Within HSEsol, monoclinic Cu₂GeS₃ is found to have a calculated energy band gap of 1.2 eV. Experimentally, Cu2GeS3 (Cc) has a band gap of 1.65 eV (powder, 295 K, quantum-efficiency edge).
Within DFT (r2SCAN), Ge1 O4 Si1 [#4] is found to have a calculated energy band gap of 5.0 eV.
HfTaSSe3 [Cm] was studied in vdW-DF, where its calculated energy band gap equals 0.0 eV.
Within HSE06@PBE, Cl1 In1(001) surface [#63] (9.0 Å thick film) is found to have a calculated energy band gap of 2.5 eV.